monoclinic Ho3BiO3 [No. 12], temperature: 300 by Boltzmann equation in r²SCAN → mean lattice thermal conductivity in r2SCAN at 300 K 1.99 W/(m K), lattice thermal conductivity in its worst direction at 300 K by the Boltzmann equation in r2SCAN 1.51 W/(m K), ratio of the best direction's lattice thermal conductivity to the worst's at 300 K by the Boltzmann equation in r2SCAN 1.76, mean width of the phonons, as a share of their frequency, in r2SCAN at 300 K 4.3 %, share of the lattice thermal conductivity that is tunnelling between modes at 300 K by the Boltzmann equation in r2SCAN 12 %
cubic Cu4TiS4 [No. 215], temperature: 300 by Boltzmann equation in r²SCAN → mean lattice thermal conductivity in r2SCAN at 300 K 4.2 W/(m K), lattice thermal conductivity in its worst direction at 300 K by the Boltzmann equation in r2SCAN 4.23 W/(m K), ratio of the best direction's lattice thermal conductivity to the worst's at 300 K by the Boltzmann equation in r2SCAN 1.00, mean width of the phonons, as a share of their frequency, at 300 K by the Boltzmann equation in r2SCAN 4.6 %, share of the lattice thermal conductivity that is tunnelling between modes at 300 K by the Boltzmann equation in r2SCAN 4 %
tetragonal CuBe2BS4 [No. 113], temperature: 300 by Boltzmann equation in r²SCAN → mean lattice thermal conductivity in r2SCAN at 300 K 14.5 W/(m K), lattice thermal conductivity in its worst direction at 300 K by the Boltzmann equation in r2SCAN 14.43 W/(m K), ratio of the best direction's lattice thermal conductivity to the worst's at 300 K by the Boltzmann equation in r2SCAN 1.02, mean width of the phonons, as a share of their frequency, at 300 K by the Boltzmann equation in r2SCAN 0.9 %, share of the lattice thermal conductivity that is tunnelling between modes at 300 K by the Boltzmann equation in r2SCAN 3 %
LiAlP2S6 [Fdd2], temperature: 300 by Boltzmann equation in r²SCAN → mean lattice thermal conductivity in r2SCAN at 300 K 1.19 W/(m K), lattice thermal conductivity in its worst direction at 300 K by the Boltzmann equation in r2SCAN 0.74 W/(m K), ratio of the best direction's lattice thermal conductivity to the worst's at 300 K by the Boltzmann equation in r2SCAN 2.12, mean width of the phonons, as a share of their frequency, at 300 K by the Boltzmann equation in r2SCAN 7.2 %, share of the lattice thermal conductivity that is tunnelling between modes at 300 K by the Boltzmann equation in r2SCAN 28 %
LaBN2 [R-3m], temperature: 300 by Boltzmann equation in r²SCAN → mean lattice thermal conductivity in r2SCAN at 300 K 16.6 W/(m K), lattice thermal conductivity in its worst direction at 300 K by the Boltzmann equation in r2SCAN 15.45 W/(m K), ratio of the best direction's lattice thermal conductivity to the worst's at 300 K by the Boltzmann equation in r2SCAN 1.23, mean width of the phonons, as a share of their frequency, at 300 K by the Boltzmann equation in r2SCAN 1.4 %, share of the lattice thermal conductivity that is tunnelling between modes at 300 K by the Boltzmann equation in r2SCAN 1 %
wolframite-type scandium orthotantalate, temperature: 300 by Boltzmann equation in r²SCAN → mean lattice thermal conductivity in r2SCAN at 300 K 9.53 W/(m K), lattice thermal conductivity in its worst direction at 300 K by the Boltzmann equation in r2SCAN 7.02 W/(m K), ratio of the best direction's lattice thermal conductivity to the worst's at 300 K by the Boltzmann equation in r2SCAN 1.71, mean width of the phonons, as a share of their frequency, at 300 K by the Boltzmann equation in r2SCAN 1.6 %, share of the lattice thermal conductivity that is tunnelling between modes at 300 K by the Boltzmann equation in r2SCAN 4 %
3R-CuRhO2, temperature: 300 by Boltzmann equation in r²SCAN → mean lattice thermal conductivity in r2SCAN at 300 K 77.0 W/(m K), lattice thermal conductivity in its worst direction at 300 K by the Boltzmann equation in r2SCAN 76.54 W/(m K), ratio of the best direction's lattice thermal conductivity to the worst's at 300 K by the Boltzmann equation in r2SCAN 1.02, mean width of the phonons, as a share of their frequency, at 300 K by the Boltzmann equation in r2SCAN 0.5 %, share of the lattice thermal conductivity that is tunnelling between modes at 300 K by the Boltzmann equation in r2SCAN 0.0 %
half-Heusler LuNiSb [F-43m] by Boltzmann equation in r²SCAN → mean lattice thermal conductivity in r2SCAN at 300 K 11.3 W/(m K) [experiment: thermal conductivity 5.9 W/(m K) (polycrystal, 300 K, less the electrons' part, laser flash)]
simmonsite (Na2LiAlF6), temperature: 300 by Boltzmann equation in r²SCAN → mean lattice thermal conductivity in r2SCAN at 300 K 2.24 W/(m K), lattice thermal conductivity in its worst direction at 300 K by the Boltzmann equation in r2SCAN 2.11 W/(m K), ratio of the best direction's lattice thermal conductivity to the worst's at 300 K by the Boltzmann equation in r2SCAN 1.17, mean width of the phonons, as a share of their frequency, at 300 K by the Boltzmann equation in r2SCAN 5.3 %, share of the lattice thermal conductivity that is tunnelling between modes at 300 K by the Boltzmann equation in r2SCAN 26 %
monoclinic Si3O4NCl [No. 8], temperature: 300 by Boltzmann equation in r²SCAN → mean lattice thermal conductivity in r2SCAN at 300 K 15.0 W/(m K)
orthorhombic Na2Pb2O5 [No. 63], temperature: 300 by Boltzmann equation in r²SCAN → mean lattice thermal conductivity in r2SCAN at 300 K 3.56 W/(m K), lattice thermal conductivity in its worst direction at 300 K by the Boltzmann equation in r2SCAN 1.59 W/(m K), ratio of the best direction's lattice thermal conductivity to the worst's at 300 K by the Boltzmann equation in r2SCAN 4.28, mean width of the phonons, as a share of their frequency, in r2SCAN at 300 K 3.9 %, share of the lattice thermal conductivity that is tunnelling between modes at 300 K by the Boltzmann equation in r2SCAN 10 %
monoclinic Na2TiN2 [No. 15], temperature: 300 by Boltzmann equation in r²SCAN → mean lattice thermal conductivity in r2SCAN at 300 K 6.78 W/(m K)
monoclinic LaNbO4 (lanthanum orthoniobate) [No. 14], temperature: 300 by Boltzmann equation in r²SCAN → mean lattice thermal conductivity in r2SCAN at 300 K 3 W/(m K), lattice thermal conductivity in its worst direction at 300 K by the Boltzmann equation in r2SCAN 2.35 W/(m K), ratio of the best direction's lattice thermal conductivity to the worst's at 300 K by the Boltzmann equation in r2SCAN 1.54, mean width of the phonons, as a share of their frequency, in r2SCAN at 300 K 2.7 %, share of the lattice thermal conductivity that is tunnelling between modes at 300 K by the Boltzmann equation in r2SCAN 18 %
Ag2CuAsS4 [I-4] by Boltzmann equation in r²SCAN → mean lattice thermal conductivity in r2SCAN at 300 K 0.42 W/(m K)
skutterudite cobalt triarsenide by Boltzmann equation in r²SCAN → mean lattice thermal conductivity in r2SCAN at 300 K 23.5 W/(m K) [experiment: thermal conductivity 12.5 W/(m K) (polycrystal, 99.6% dense, 295 K, measured total)]
monoclinic In2Se3 (indium sesquiselenide) [No. 12], temperature: 300 by Boltzmann equation in r²SCAN → mean lattice thermal conductivity in r2SCAN at 300 K 1.02 W/(m K) [experiment: In2Se3 (α1, hexagonal): thermal conductivity 1.05 W/(m K) (300 K, lattice part)]